compound  space group  case  functional  volume [Å³/atom]  experiment
Ni2O(SO4)  I41/amd, No. 141  -  HSE  10.9  -
K6Sr2Ti3Ru4TeO24  R-3m  -  r²SCAN  11.9  -
Sc3NbN4  P3m1, No. 156  -  r²SCAN  11.1  -
Lu2SiBr2  P-3m1, No. 164  -  r²SCAN+D4  27.3  -
Sr3Nb2CS4  P21/c, No. 14  -  r²SCAN  22.8  -
GeRuO4  P-421m, No. 113  -  r²SCAN  10.0  -
Ca5GeP2  Pnma, No. 62  -  r²SCAN  26.8  -
L21 Co2MnAl  -  -  r²SCAN  11.3  -
InVO3  Pnma, No. 62  -  r²SCAN+U  10.9  -
MnNi2  Immm, No. 71  -  r²SCAN  11.4  -
MnFeAl4  P4/mmm  -  r²SCAN  13.3  -
Tl3MnO6  Ibca  -  r²SCAN+U+rVV10  13.6  -
CoTeO4  P21/c, No. 14  -  r²SCAN+U  11.2  -
Mg4B6O13  I-43m, No. 217  -  r²SCAN  9.1  -
ZnW2O5  Pbca, No. 61  -  r²SCAN  11.2  -
RbN  P-1, No. 2  -  r²SCAN  37.8  -
CoCu2GeAs3  Imm2, No. 44  -  r²SCAN+rVV10  18.1  -
CoNiGaAs  Pmn21, No. 31  NSP calculation  r²SCAN  13.2  -
AlN  P42/mnm, No. 136  -  r²SCAN  10.8  AlN (P63mc): volume 10.43 Å³/atom (diffraction)
Na2AgCoF7  C2/c  -  r²SCAN+U  13.4  -
Ir2PdGe  P21/m  -  r²SCAN  14.6  -
Li3Pt4H12  Im-3m, No. 229  -  r²SCAN  8.9  -
ordered InTe0.5Se2.5  P3m1, No. 156  -  r²SCAN+rVV10  27.5  -
Sr3MgTcO6  R-3c, No. 167  -  r²SCAN  13.7  -
Ti2GeWN6  Pc, No. 7  -  r²SCAN  12.3  -
Cs10Rb2TiPb5Sn3S4  P21/m, No. 11  -  r²SCAN+rVV10  43.4  -
NiBBi  P4/nmm, No. 129  -  r²SCAN+rVV10  15.9  -
ordered SrFeAs1.5P0.5  Pm, No. 6  -  r²SCAN  21.6  -
BaLaYMnO6  Cmcm  -  r²SCAN+U  14.7  -
ZrMoGa3  P-1, No. 2  -  r²SCAN  16.9  -
CoAg6Sn  P4/nmm, No. 129  -  r²SCAN  17.5  -
Ti2Mn2FeSb  P-3m1, No. 164  -  r²SCAN  15.1  -